Calculated properties

Q: What does SCAN+rVV10 give for 1T-HfSe₂ [No. 164] (under 6 GPa)?
A: The mean atomic volume is 22.2 Å^3/atom.

Task: estimate the DFT-HSE06 result for RbCuSe [No. 194].
Answer: mean atomic volume 26.5 Å^3/atom

Task: estimate the LAK result for TiAu₂Sn [No. 123].
Answer: mean atomic volume 19.2 Å^3/atom

Experiment gives SnO2 (P42/mnm) a volume of 11.97 Å³/atom (diffraction).
Q: What does SevenNet-0+D3(BJ) (machine-learned potential) give for SnO₂ [No. 87]?
A: The mean atomic volume is 15.4 Å^3/atom.

Task: estimate the DFT-HSE06 result for Ni2Co3Pd [P-6m2] (-1.5% biaxial strain in the (11-20) plane) (remark: doubtful: the run may have ended in a false, metastable or unconverged electronic or spin state).
Answer: mean atomic volume 12.7 Å^3/atom

Q: What does HISS give for Ir₆Zn₃ZrAl₂ [No. 71]?
A: The mean atomic volume is 14.0 Å^3/atom.

Task: estimate the optB88-vdW result for CaAuAs [No. 187].
Answer: mean atomic volume 23.0 Å^3/atom

Task: estimate the DFT (LDA) result for BaY₂S₃ [No. 164].
Answer: mean atomic volume 22.7 Å^3/atom

Q: What does DFT-r2SCAN give for Ga₂Se₂S [No. 8]?
A: The mean atomic volume is 26.4 Å^3/atom.

Q: What does DFT-PBEsol give for V2CuSi [P4/mmm]?
A: The mean atomic volume is 12.2 Å^3/atom.

Task: estimate the DFT (LDA) result for ScFe [Pm-3m].
Answer: mean atomic volume 14.0 Å^3/atom

Q: What does r2SCAN+rVV10 give for BaSr2CoSi2O8 [P-3m1]?
A: The mean atomic volume is 13.0 Å^3/atom.

As measured, unstrained K3Zn2F7 (I4/mmm) has a volume of 14.60 Å³/atom (diffraction).
Task: estimate the optB88-vdW result for K₃Zn₂F₇ [No. 139] (ε_biax = +2.4% in the (100) plane).
Answer: mean atomic volume 15.4 Å^3/atom

As measured, unstrained Nb (Im-3m) has a volume of 18.07 Å³/atom (diffraction).
Task: estimate the GFN1-xTB (tight binding) result for Nb (-0.75% [001] uniaxial strain).
Answer: mean atomic volume 19.1 Å^3/atom

Q: What does MACE-MPA-0 (machine-learned potential) give for AlB₃N₃As [No. 160]?
A: The mean atomic volume is 9.0 Å^3/atom.

Task: estimate the vdW-DF result for CaAuGaAl₂ [No. 107].
Answer: mean atomic volume 21.1 Å^3/atom

Q: What does DFT-r2SCAN give for CdHg₂Se₂Te [No. 36]?
A: The mean atomic volume is 31.3 Å^3/atom.

Task: estimate the mBEEF result for InGa₃Sb₂As₂ [No. 160].
Answer: mean atomic volume 27.4 Å^3/atom

Task: estimate the DFT-HSE06 result for Ta₃Ti₅ [No. 123].
Answer: mean atomic volume 17.5 Å^3/atom

Task: estimate the DFT-PBEsol result for Pb₄Si₃C [No. 156].
Answer: mean atomic volume 26.7 Å^3/atom

Task: estimate the MACE-MPA-0 (machine-learned potential) result for LaAu₂Zn₂B [No. 123].
Answer: mean atomic volume 18.4 Å^3/atom

Q: What does WC give for NbRu₂RhAl₂ [No. 99]?
A: The mean atomic volume is 14.2 Å^3/atom.

Task: estimate the HSE03 result for CaAuAg [No. 44].
Answer: mean atomic volume 23.3 Å^3/atom

Q: What does DFT-PBEsol give for Al₃BP₃As [No. 25]?
A: The mean atomic volume is 18.5 Å^3/atom.